| Compound | Symmetry | System | Method | Remark | Result | experimental value |
|---|---|---|---|---|---|---|
| bcc W | - | - | GGA-PBE | - | DOS within ~0.2 eV of E_F 0.444 states/eV per atom; average Fermi velocity 8.226 10⁵ m/s | - |
| delta-NbN | - | - | GGA-PBE | - | DOS within ~0.2 eV of E_F 0.499 states/eV per atom; G_VRH 131.6 GPa; modulus of elasticity (Hill average) 345.3 GPa; elastic constant C11 645.1 GPa; elastic constant C12 136.6 GPa; elastic constant C44 81.88 GPa | shear modulus = 165 GPa (Voigt average of elastic constants measured by neutron scattering), Young's modulus = 400 GPa (sound velocity), C11 = 608 GPa (295 K, neutron scattering), C12 = 134 GPa (295 K, neutron scattering), C44 = 117 GPa (295 K, neutron scattering) |
| rhombohedral ordered Sn0.125Si0.375Ge0.5 | R3m, rhombohedral | -2.4% biaxial strain in the (10-10) plane | GGA-PBEsol | - | DOS within ~0.2 eV of E_F 0.061 states/eV per atom; energy relative to the unstrained structure 12.92 meV per atom; average in-plane stress (tensile positive) -3.721 GPa | - |
| orthorhombic WRu4Ir | Amm2, orthorhombic | -1.2% uniaxial strain along [100] | revTPSS | - | DOS within ~0.2 eV of E_F 0.808 states/eV per atom; energy relative to the unstrained structure 3.613 meV per atom; σ (uniaxial, tension positive) -7.036 GPa | - |
| tetragonal NiAg2Cu4 | I4mm, tetragonal | -4.5% biaxial strain in the (001) plane | GGA-PBEsol | - | DOS within ~0.2 eV of E_F 0.408 states/eV per atom; energy relative to the unstrained structure 10.15 meV per atom | - |
| orthorhombic Cu2SeBr2 | Pmmm, orthorhombic | at 4 GPa | rev-vdW-DF2 | doubtful: it relaxed to a cell whose proportions differ from the given one's by over 8% | DOS within ~0.2 eV of E_F 0.800 states/eV per atom | - |
| tetragonal Au2PdIn | P4/mmm, tetragonal | -3% biaxial strain in the (001) plane, other dimensions held | PW91 | - | DOS within ~0.2 eV of E_F 0.400 states/eV per atom; average Fermi velocity 7.410 10⁵ m/s | - |
| NiAs-type PtSb | P63/mmc, hexagonal | - | GGA-PBEsol | - | DOS within ~0.2 eV of E_F 0.449 states/eV per atom | - |